Simulation summary

According to GGA-PBEsol, ordered Pb<sub>2</sub>Si<sub>0.5</sub>Ge<sub>2.5</sub> in Cm, #8 (cell parameters taken from Sn<sub>4</sub>SiGe<sub>5</sub>) has a theoretical band-gap energy of 0.00 eV.
At the mTASK level, LiInO2 in P3m1 (on the lattice of LiTlO2) shows a theoretical band-gap energy of 3.94 eV. Experiment gives unstrained LiInO2 (tetragonal, I41/amd) a band gap of 4.0 eV (powder, UV-vis diffuse reflectance).
At the r2SCAN+D3(BJ) level, Ta<sub>2</sub>SrBa<sub>3</sub>O<sub>9</sub> in P6<sub>3</sub>/m, #176 shows a theoretical band-gap energy of 4.66 eV.
According to HSE, AlGa<sub>4</sub>InSb<sub>6</sub> in P3m1, #156 has a theoretical band-gap energy of 0.48 eV.
At the HSE level, W4MoC5 in Amm2 shows a theoretical band-gap energy of 0.00 eV.
According to HSE, C15 Co<sub>2</sub>Ta in Fd-3m, #227 has a theoretical band-gap energy of 0.00 eV.
At the r2SCAN+SOC level, Cu<sub>2</sub>Hf in P6/mmm, #191 ((0001) plane strained biaxially by +0.75%) shows a theoretical band-gap energy of 0.00 eV.
At the HSE level, FeSb<sub>2</sub> in Pnnm, #58 shows a theoretical band-gap energy of 0.83 eV. Measurements on it find a band gap of 0.03 eV (single crystal, thermally activated resistivity).
According to r2SCAN+D3(BJ), Te<sub>2</sub>As<sub>2</sub>S in R-3m, #166 has a theoretical band-gap energy of 0.77 eV.
According to r²SCAN, ordered In<sub>0.25</sub>Ga<sub>0.75</sub>P<sub>0.75</sub>As<sub>0.25</sub> in P3m1, #156 has a theoretical band-gap energy of 1.07 eV.
At the DD-PBE0 level, InSBr in C2/m, #12 shows a theoretical band-gap energy of 3.60 eV.
According to rVV10+SOC, RaMgPH in P3m1 has a theoretical band-gap energy of 1.95 eV.
At the HISS level, SiB in R3m (on the lattice of AlB) shows a theoretical band-gap energy of 0.00 eV.
At the LDA level, SiC2N4 in Pn-3m (at 1 GPa) shows a theoretical band-gap energy of 4.24 eV.
At the GGA-PBEsol level, NbAs<sub>2</sub> in C2/m, #12 ((100) plane strained biaxially by -1.5%) shows a theoretical band-gap energy of 0.00 eV. When unstrained NbAs2 (C2/m) is measured, the band gap is 0 eV (a metal, no gap).
According to r2SCAN+rVV10, VHf<sub>2</sub>SSe<sub>5</sub> in P3m1, #156 (cell parameters taken from Hf<sub>2</sub>SnSSe<sub>5</sub>) has a theoretical band-gap energy of 0.00 eV.